Calculated properties

BaCaZr2O6 (P4/mmm) by GW (G₀W₀@HSE06) -> calculated smallest direct gap 5.440 eV
Au2CdGeS4 (#31), -0.8% isotropic strain within the (100) plane by r2SCAN -> calculated smallest direct gap 1.637 eV
Ba5SnS6 (#12), (100) plane strained biaxially by +3%, remaining dimensions unchanged by AK13 -> calculated smallest direct gap 3.480 eV
zircon-type hafnium orthosilicate by RS-DDH -> calculated smallest direct gap 8.436 eV
Cd2ZnS2Se (#156), P = 1.5 GPa by GW (G₀W₀@LDA) -> calculated smallest direct gap 1.165 eV
Ba3SrPb2O8 (#38) by PBEsol -> calculated smallest direct gap 1.429 eV
Na2ZnSiS4 (#7), fixed Ag2ZnSiS4 cell by HSE06 -> calculated smallest direct gap 4.944 eV
ZrSn2PtSe8 (P2/m), at 4 GPa by HSE06+D3 -> calculated smallest direct gap 0.886 eV
MgZn5S6 (C222), -2% uniaxial strain along [001] by HSE06 -> calculated smallest direct gap 3.494 eV, hole mass (harmonic mean over directions) 0.498 m_e, median energy of the optical transitions 7.620 eV
CuBiW2O8 (#1), P = 5 GPa by GW (G₀W₀@r²SCAN) -> calculated smallest direct gap 1.765 eV [lab value: CuBiW2O8 (P1) at ambient pressure: smallest direct gap = 1.91 eV (powder, UV-visible absorption)]
Ba2AgLiTe2F2 (P-4m2), +6.75% shear strain between [001] and [100] by DD-RSH-CAM -> calculated smallest direct gap 3.381 eV, median energy of the optical transitions 6.315 eV
LuInCl2Br4 (C2), on the lattice of YLuCl2Br4 by HSE06+D3 -> calculated smallest direct gap 4.011 eV
GeBi2Te4 (R-3m) by HSE06 -> calculated smallest direct gap 1.077 eV [lab value: band gap = 0.2 eV]
YAuTe2 (#164) by HSE06 -> calculated smallest direct gap 1.072 eV
MgAl2GeO6 (#146), fixed MgAl2SnO6 cell by HSE06 -> calculated smallest direct gap 5.713 eV, hole mass (harmonic mean over directions) 2.094 m_e
C28H12F4N4O2S2 (P-1), at 2 GPa by HSEsol -> calculated smallest direct gap 0.791 eV
In3Al2AsSb4 (#5) by HSE06 -> calculated smallest direct gap 0.951 eV, median energy of the optical transitions 3.752 eV
C17H13F3O5S (#2), P = 2 GPa by HSE06+D3(BJ) -> calculated smallest direct gap 2.302 eV, hole mass (harmonic mean over directions) 1.581 m_e
cesium hexafluoroiodate(V) (#166) by HSEsol -> calculated smallest direct gap 5.220 eV, median energy of the optical transitions 9.595 eV
Sc2SeTe2 (#160), +1.2% isotropic strain within the (0001) plane by rev-vdW-DF2 -> calculated smallest direct gap 0.984 eV
Hg3Zn3SSe5 (#156), fixed Hg3Cd3SSe5 cell by HSE06 -> calculated smallest direct gap 0.447 eV
BaCdNH (#186) by LDA -> calculated smallest direct gap 1.294 eV
LiZrRhSn (#216) by HSE06 -> calculated smallest direct gap 2.388 eV
BS (Fmm2), on the lattice of BSe by HSE06+D3 -> calculated smallest direct gap 3.695 eV
β-tin(II) sulfide, +2% isotropic strain within the (010) plane by LDA (VWN) -> calculated smallest direct gap 0.706 eV [lab value: unstrained SnS (alpha-SnS, orthorhombic Pnma): smallest direct gap = 1.39 eV (single crystal, 27 K, spectroscopic ellipsometry)]
hafnium germanate (#115) by PBEsol -> calculated smallest direct gap 1.151 eV
Ga4Al3NP6 (#160) by EV93 -> calculated smallest direct gap 0.784 eV
Ga5Al3TeSe7 (#156) by LC-ωPBE -> calculated smallest direct gap 5.874 eV
CIN (#160) by TASK -> calculated smallest direct gap 5.541 eV
Hg4Cd2SeTe5 (Cm), on the lattice of Hg4Zn2SeTe5 by HSE06 -> calculated smallest direct gap 0.515 eV
Fr2NaLiS2 (P-4m2) by MVS -> calculated smallest direct gap 3.361 eV
Ca2TeF2 (#164) by HSE06 -> calculated smallest direct gap 2.449 eV, shear modulus (Hill average) 24.93 GPa, Young's modulus (Hill average) 64.06 GPa, elastic constant C11 67.72 GPa, elastic constant C12 30.11 GPa, elastic constant C13 38.22 GPa